{"formula": "B82 Ni2In", "case": "at a pressure of 6 GPa", "measured": "Ni2In (P63/mmc) at ambient pressure: volume 13.56 Å³/atom (diffraction)", "xc": "r2SCAN", "volume [Å³ per atom]": 13.2}
{"formula": "GaAlPSb", "sg": "Pmm2, No. 25", "xc": "r2SCAN", "lattice constant a [Å]": 4.101, "lattice constant b [Å]": 4.102, "lattice constant c [Å]": 5.825, "density [g/cm³]": 4.227, "mean distance to the nearest neighbour [Å]": 2.469}